First-principles data

HSE06 hybrid DFT gives the Co-Ni compound CoNi₃ (R3̄m, no. 166) (biaxially strained by +1.6% in the (0001) plane) a volume of 12 Å³/atom.
r2SCAN meta-GGA predicts that calcium copper silicide (CaCu₅Si) (P4/mmm, no. 123) has a density of states within about 0.2 eV of the Fermi level of 0.248 states/eV per atom.
GGA-PBEsol predicts that cubic calcium hexafluorozirconate (Fm3̄m, no. 225) (under biaxial strain of +2.4% in the (001) plane, other dimensions fixed) has a calculated smallest direct gap of 6.834 eV.
DFT-LDA predicts that Sr₂LuPO₆ (Fm3̄m, no. 225) (initial space group R3̄) has a volume of 11 Å³/atom.
HSE06 hybrid DFT predicts that titanium indium nitride (Ti₃InN) (Pmmm, no. 47) has a density of states within about 0.2 eV of the Fermi level of 0.445 states/eV per atom.
r2SCAN meta-GGA predicts that the Cr-Au compound CrAu₅ (Cmmm, no. 65) (biaxially strained by -1.5% in the (001) plane) has a density of states within about 0.4 eV of the Fermi level of 0.315 states/eV per atom, a highest zone-centre vibration of the computed cell of 187.2 cm⁻¹ and a largest spin moment on one atom of 3.944 μB.
GGA-PBEsol gives yttrium hafnium phosphide (Y₂HfP₃) (I4/mmm, no. 139) a lowest optical phonon at the zone centre (negative if imaginary) of 88.28 cm⁻¹, a resistivity from phonons at 300 K (in the basal plane) of 22.54 μΩ cm, a resistivity from phonons at 300 K (along c) of 16.15 μΩ cm, an electron-phonon coupling constant λ of 0.323 and an electrons' mean free path at 300 K of 10.72 nm.
MACE-MPA-0 (machine-learned potential) predicts that Sn2Ge3C (P3m1) (-1.2% biaxial strain in the (10-10) plane) has a volume of 22 Å³/atom.
GFN1-xTB (tight binding) gives Si₇C (P4̄m2, no. 115) (biaxially strained by +0.5% in the (001) plane) an energy relative to the unstrained cell of 0.437 meV/atom and a mean in-plane stress, positive in tension of 0.811 GPa.
SOGGA predicts that RuW₂C₂N (Amm2, no. 38) has an energy of formation of -0.1 eV/atom.
r2SCAN+D3(BJ) predicts that magnesium boron nitride (P6₃/m, no. 176) has a volume of 10 Å³/atom. Experimentally, Mg3BN3 (P63/mmc) has a volume of 12.46 Å³/atom (diffraction).
HISS+SOC gives ZrGe₂O₆ (P3̄1m, no. 162) (applied [112̄0]–[0001] shear of +6.75%) a calculated smallest direct gap of 6.193 eV.
r2SCAN meta-GGA predicts that Ru4RhAl (P-6m2) has a volume of 14 Å³/atom.
GGA-PBEsol predicts that PdNi3Si4 (Amm2) (-2% biaxial strain in the (100) plane) has an electron-phonon coupling constant λ of 0.243 and an electrons' mean free path at 300 K of 13.47 nm.
HSE06 hybrid DFT predicts that ordered In₀.₅Ga₀.₅N (R3̄m, no. 166) (biaxially strained by -0.8% in the (101̄0) plane) has a calculated band gap of 1.8 eV. When In0.5Ga0.5N (alloy, wurtzite, P63mc) is measured, the band gap is 1.75 eV (film, 295 K, optical absorption).
GGA-PBEsol predicts that VW4 (R-3m) (remark: without LO-TO splitting) has a top optical phonon of 289 cm-1.
r2SCAN meta-GGA gives NiPtAg2O4 (P2/m) (+3% uniaxial strain along [010], other dimensions held) a lowest optical phonon at the zone centre (negative if imaginary) of 14.23 cm⁻¹.
PBEsol+D3(BJ) gives aluminum arsenide (P4₂/mnm, no. 136) (uniaxial strain ∥ [110]: -2.4%) a calculated band gap of 1.2 eV. Experiment gives unstrained AlAs (F-43m) a band gap of 2.16 eV.
HSE06 hybrid DFT predicts that TaMo5 (Cmmm) has a volume of 16 Å³/atom.
DFT-LDA gives magnesium aluminate spinel (uniaxial strain ∥ [111]: -1.2%) a volume of 9 Å³/atom. In the lab, unstrained MgAl2O4 (Fd-3m) shows a volume of 9.42 Å³/atom (diffraction).
r2SCAN meta-GGA gives Ga2AlP2As (Imm2) (+1% biaxial strain in the (010) plane) a lattice constant a of 3.947 Å, a lattice constant b of 11.66 Å, a lattice constant c of 5.581 Å, a density of 3.920 g/cm³, a mean distance to the nearest neighbour of 2.383 Å and a shortest distance from As to its first shell of neighbours of 2.447 Å.
r2SCAN meta-GGA gives gold copper chloride (AuCuCl₆) (R3̄, no. 148) a volume of 22 Å³/atom.
AFQMC predicts that RbTlS (P3m1) has a cohesive energy of 2.868 eV/atom.
GGA-PBEsol predicts that the Ta-Li compound Ta₂Li (P2₁/m, no. 11) (at the lattice parameters of Ta₂Cu) (remark: without LO-TO splitting) has a top optical phonon of 499 cm-1.